Simulation summary

Within r²SCAN, CsKAg$_{2}$ZrS$_{4}$ in P2, #3 (+1.2% biaxial strain in the (010) plane) is found to have a cell parameter a of 6.203 Å, a b-axis length of 6.071 Å, a unit-cell edge length c of 7.415 Å, a mass density of 3.874 g cm⁻³, an avg. NN distance r$_{NN}$ of 2.708 Å and a minimum first-shell distance around S of 2.423 Å.
Within LDA, 15R-ZnS in R3m (+3% biaxial strain in the (0001) plane) (remark: doubtful: a label or description may not fit the structure that was computed) is found to have a calculated smallest valence-to-conduction band gap at the same k-point of 1.724 eV. Experiment gives unstrained ZnS (cubic, F-43m) a band gap of 3.8 eV (single crystal).
Hf$_{2}$Si in I4/mcm, #140 (+2.4% biaxial strain in the (001) plane, other dimensions held) was studied in BEEF-vdW, where its electronic density of states near the Fermi level (within about 0.2 eV) equals 0.375 states/eV per atom, its strain energy equals 22.41 meV per atom and its avg. in-plane stress (+ = tension) equals 7.703 GPa.
Within r2SCAN+D3(BJ), LaYO$_{2}$H$_{2}$ in P$\bar{4}$m2, #115 (2 + 2 superlattice) is found to have an enthalpy of formation of -2.5 eV atom⁻¹.
Within GGA-PBEsol, Ba$_{3}$Lu$_{4}$O$_{9}$ in R32, #155 is found to have a hole effective mass m$_{h}$* harmonically averaged over directions of 0.955 m₀, a Hill-averaged shear modulus G$_{H}$ of 56.04 GPa, a Young's modulus (Voigt–Reuss–Hill average) of 145.0 GPa, an elastic stiffness coefficient c$_{11}$ of 205.2 GPa and an elastic stiffness coefficient c$_{12}$ of 87.59 GPa.
IrB in P6$_{3}$/mmc, #194 was studied in r²SCAN, where its cell parameter a equals 3.473 Å, its unit-cell edge length c equals 3.992 Å, its mass density equals 16.17 g cm⁻³ and its avg. NN distance r$_{NN}$ equals 2.118 Å.
Within r²SCAN, TaNO in C2/m (-1.6% biaxial strain in the (001) plane) is found to have an ε(0) of 31.
Within SCAN+rVV10, SeP$_{2}$O$_{6}$F$_{2}$ in P$\bar{3}$, #147 (remark: doubtful) is found to have an electron band mass of 3.58 m₀.
Rb$_{2}$TiCl$_{6}$ in P$\bar{3}$m1, #164 was studied in GGA-PBEsol, where its average volume per atom equals 27 A^3/atom. Experiment gives Rb2TiCl6 (Fm-3m) a volume of 27.13 Å³/atom (diffraction).
Within r2SCAN+D3(BJ), CsRb$_{2}$MgBr$_{5}$ in Immm, #71 is found to have an enthalpy of formation of -2.1 eV atom⁻¹.
Within HISS, MnAlPb in I4mm, #107 (remark: doubtful: it relaxed to a cell whose proportions differ from the given one's by over 8%) is found to have a calculated energy band gap of 0.0 eV.
Within v2-sregTM, BeAg2GeTe4 in I-42m is found to have an electronic density of states near the Fermi level (within about 0.2 eV) of 0.179 states/eV per atom.
Within PBEsol+SOC, Ag5Cu in P4/mmm is found to have an electronic density of states near the Fermi level (within about 0.2 eV) of 0.280 states/eV per atom.
Within r2SCAN-L, RbAu$_{2}$PS$_{4}$ in I222, #23 is found to have an enthalpy of formation of -0.5 eV atom⁻¹.
Within GGA-PBEsol, Zn$_{4}$OTe$_{3}$ in P$\bar{4}$3m, #215 (+3% biaxial strain in the (001) plane) is found to have a strain energy of 7.390 meV per atom and an avg. in-plane stress (+ = tension) of 1.794 GPa.
Within SG4, PtPbAsO$_{6}$ in P312, #149 is found to have a bulk modulus B$_{0}$ of 97 GPa.
Within GGA-PBEsol, AuCd$_{2}$AlS$_{4}$ in I$\bar{4}$2m, #121 is found to have a calculated smallest valence-to-conduction band gap at the same k-point of 0.686 eV.
TlO in I4/mmm, #139 was studied in r²SCAN, where its average volume per atom equals 20 A^3/atom.
Within HSE, CdMnTe$_{2}$ in Pmm2, #25 (remark: not the ground state) is found to have an enthalpy of formation of -0.7 eV atom⁻¹.
Within SOGGA11, ordered RhCd$_{0.5}$Hg$_{1.5}$ in Cmmm, #65 (+3% uniaxial strain along [010]) is found to have an electronic density of states near the Fermi level (within about 0.2 eV) of 0.427 states/eV per atom, a strain energy of 2.953 meV per atom and a uniaxial stress σ (positive in tension) of 2.062 GPa.
Within LDA, Hf$_{2}$Zn in I4/mmm, #139 is found to have an average volume per atom of 18 A^3/atom.
Within rVV10, H3OCl in R3m is found to have a lowest optical-branch frequency at the BZ center (negative for an imaginary mode) of 184.6 cm-1.
Within MGGAC, WOF3 in Cmcm is found to have an electronic density of states near the Fermi level (within about 0.2 eV) of 0.721 states/eV per atom.
YRhC$_{2}$ in Amm2, #38 (+2% uniaxial strain along [010]) was studied in PET-MAD-S 1.6 (machine-learned potential), where its lowest optical-branch frequency at the BZ center (negative for an imaginary mode) equals 162.3 cm-1.